BiRhTeO<sub>6</sub> (#163) / r2SCAN / r2SCAN gap without SOC: 1.40 eV
IrPSe (#198) / r2SCAN / r2SCAN gap without SOC: 1.74 eV
TlBa2SbO6 (Fm-3m) / r2SCAN / r2SCAN gap without SOC: 0.21 eV
Zn<sub>4</sub>B<sub>6</sub>O<sub>12</sub>Se (#217) / r2SCAN / r2SCAN gap without SOC: 5.13 eV; vs experiment: band gap = 4.42 eV (optical)
Cs<sub>3</sub>(SeO<sub>4</sub>)F (#140) / r2SCAN / r2SCAN gap without SOC: 5.06 eV
LaZn<sub>3</sub>As<sub>3</sub> (#62) / r2SCAN / r2SCAN gap without SOC: 0.36 eV
RbScSnBr<sub>6</sub> (#149) / r2SCAN / r2SCAN gap without SOC: 2.77 eV
Na<sub>3</sub>Ba<sub>3</sub>Bi<sub>2</sub>As (#189) / r2SCAN / r2SCAN gap without SOC: 0.86 eV
Ca<sub>3</sub>In<sub>2</sub>Ge<sub>3</sub>O<sub>12</sub> (#230) / r2SCAN / r2SCAN gap without SOC: 3.53 eV
Ba<sub>4</sub>P<sub>2</sub>S (#227) / r2SCAN / r2SCAN gap without SOC: 1.34 eV
K<sub>2</sub>RuONBr<sub>5</sub> (#62) / r2SCAN / r2SCAN gap without SOC: 1.95 eV
Cs6UO6 (R-3) / r2SCAN / r2SCAN gap without SOC: 2.56 eV